Calculated properties

rhombohedral Zn2Ga2O5 in R3m, no. 160, ε_biax = -3% in the (10-10) plane
functional: r2SCAN+D4
calculated band gap: 1.85 eV

rhombohedral Al3B4N7 in R3m, no. 160, at a pressure of 2.5 GPa
functional: sX-LDA
calculated band gap: 4.07 eV

GaH3 in Immm, on the lattice of AlH3
functional: HSE06+D3(BJ)
calculated band gap: 0.00 eV

monoclinic Nb2WMoC4 in Cm, no. 8
functional: GGA-PBEsol
calculated band gap: 0.00 eV

MgZn4Te5 in I-4
functional: B3PW91
calculated band gap: 2.65 eV

monoclinic Ag2SiSe3 in P2_1/c, no. 14, -1.2% [010] uniaxial strain
functional: r2SCAN50
calculated band gap: 4.35 eV

monoclinic Rb2BaSn2Te4 in C2/m, no. 12
functional: GGA-PBEsol
calculated band gap: 0.64 eV

β-Cu2HgI4 in I-42m, no. 121, +1.5% [001] uniaxial strain
functional: PBEsol+D3(BJ)
calculated band gap: 0.70 eV
expt.: Cu2HgI4 (I-42m): band gap 1.96 eV (film, optical measurement)

zincite (ZnO), ε_biax = +2.4% in the (10-10) plane
functional: HSE06 hybrid DFT
calculated band gap: 2.36 eV
expt.: unstrained ZnO (wurtzite, P63mc): band gap 3.2 eV

orthorhombic YAlO3
functional: HSE06 hybrid DFT
calculated band gap: 7.36 eV

NiCuTe in F-43m, -2% biaxial strain in the (001) plane
functional: HSE06 hybrid DFT
calculated band gap: 0.00 eV

InNbO4 in Cmmm
functional: r2SCAN0
calculated band gap: 4.76 eV

monoclinic ZrTa5 in P2/m, no. 10
functional: SG4
calculated band gap: 0.00 eV

monoclinic ordered GeS1.75Te0.25 in Pm, no. 6
functional: HSE06+D3(BJ)
calculated band gap: 0.00 eV

orthorhombic InAl2P3 in Pmn2_1, no. 31, fixed InAl2As3 cell
functional: PBEsol0
calculated band gap: 2.56 eV

orthorhombic Ba2PbF6 in Immm, no. 71
functional: HSE06 hybrid DFT
calculated band gap: 6.31 eV

zinc-blende CdSe in F-43m, no. 216, uniaxially strained by -2.4% along [111], zero transverse strain
functional: DD-r2SCANH
calculated band gap: 1.59 eV
expt.: unstrained CdSe (zincblende, F-43m): band gap 1.7 eV (300 K)

cubic MgZrIrIn in F-43m, no. 216, uniaxially strained by +3% along [110], zero transverse strain
functional: HISS
calculated band gap: 1.09 eV

trigonal AgAlS2 in P3m1, no. 156, under +1.12% shear between [0001] and [11-20]
functional: vdW-DF3-opt2
calculated band gap: 1.68 eV
expt.: unstrained AgAlS2 (chalcopyrite, I-42d): band gap 3.13 eV

ZrIrGa5 in P4/mmm
functional: HSE06 hybrid DFT
calculated band gap: 0.00 eV

CsRbLi4Cl6 in C2/m
functional: GGA-PBEsol
calculated band gap: 5.21 eV

tetragonal Rb2TaSCl5 in I4mm, no. 107
functional: TPSS
calculated band gap: 2.36 eV

rhombohedral ordered Ge0.3Si0.7 in R3m, no. 160, ε_biax = -0.75% in the (0001) plane
functional: DFT-LDA
calculated band gap: 0.35 eV
expt.: Ge0.3Si0.7 (alloy, amorphous): optical gap 1.55 eV (film, hydrogenated (a-Si1-xGex:H), glow discharge)

Ba3Mn2S6 in I4/mmm
functional: optPBE-vdW
calculated band gap: 0.00 eV